Compound  Space group  Case  measured  Theory  Remark  Result
monoclinic Bi1 Ga1 O3  C2/m  -  -  PBE  -  formation energy from the elements -1.38 eV/atom
hexagonal Ca1 Pd5  P6/mmm  +1.6% biaxial strain in the (0001) plane  -  PBEsol  -  minimum optical phonon frequency ω_min at the Γ point (imaginary modes negative) 54.12 1/cm
In6SbBi  P-6m2  -  -  PBE  -  cell volume per atom 31.6 A^3/atom
tetragonal Co2 Ru1 Ta1  P4/mmm  -  -  PBEsol  -  elastic stiffness constant C13 204.5 GPa; elastic stiffness constant C33 412.1 GPa; elastic stiffness constant C44 190.5 GPa; Hill-averaged Poisson ratio 0.285; longitudinal sound speed in the polycrystalline material 5.966 km/s; aggregate shear-wave velocity VS 3.272 km/s
tetragonal Co1 Ni1 Pd2  P4/mmm  -  -  PBE  -  D(E) averaged from about 0.2 eV below to about 0.2 eV above EF 1.540 states/eV per atom; degree of spin polarisation around EF -81.45 %; maximum site-projected spin moment 1.961 μB
cubic Fe2 Ni1  Fm-3m  -  -  PBEsol  without LO-TO splitting  highest optical phonon frequency at Γ 274 1/cm
tetragonal O4 Sb1 Sc1  I-4  -  -  PBEsol0  -  computed band gap 6.25 eV
orthorhombic Cd1 In2 O4  Imma  -0.75% biaxial strain in the (001) plane  unstrained Cd1 In2 O4 (Fd-3m): volume = 13.75 Å³/atom (diffraction)  PBEsol  -  cell volume per atom 13.8 A^3/atom
tetragonal B2 Fe1 Pt1  I-4m2  -  -  SCAN  -  D(E) averaged from about 0.2 eV below to about 0.2 eV above EF 0.275 states/eV per atom; degree of spin polarisation around EF 19.47 %; maximum site-projected spin moment 1.376 μB
marcasite-type RuAs2  Pnnm  +1% uniaxial strain along [010]  unstrained RuAs2 (Pnnm): optical gap = 0.8 eV (300 K, direct, approximate)  GW (G0W0 from PBE)  doubtful: the k-points may have missed a band edge, or a crossing of bands  computed band gap 0.79 eV
tetragonal Hf1 O6 Pb2 Ti1  P4/mmm  -  -  PBE  doubtful  conduction-band effective mass 0.75 m0
hexagonal Fe1 Ni1  P-6m2  +3% shear strain between [1-100] and [0001]  -  PBEsol  -  average nearest-neighbor distance 2.455 Å; min. Fe–1NN distance 2.455 Å; maximum first-shell Fe–neighbour separation r_max 2.525 Å
orthorhombic Co3 Fe1  Pmm2  +1% biaxial strain in the (001) plane  -  CHGNet 0.3.0 (machine-learned potential)  -  cell volume per atom 11.0 A^3/atom
CdI2-type FeBr2  -  +0.5% uniaxial strain along [11-20]  unstrained FeBr2 (P-3m1): volume = 25.63 Å³/atom (293 K, diffraction)  rev-vdW-DF2  -  cell volume per atom 24.3 A^3/atom
Ta3AlC2  P63/mmc  +2% biaxial strain in the (0001) plane, other dimensions held  -  r²SCAN  -  D(E) averaged from about 0.4 eV below to about 0.4 eV above EF 0.236 states/eV per atom
cubic Li2 O1  Pn-3m  -  Li2 O1 (Fm-3m): volume = 8.18 Å³/atom (diffraction)  vdW-DF-C09  -  cell volume per atom 12.4 A^3/atom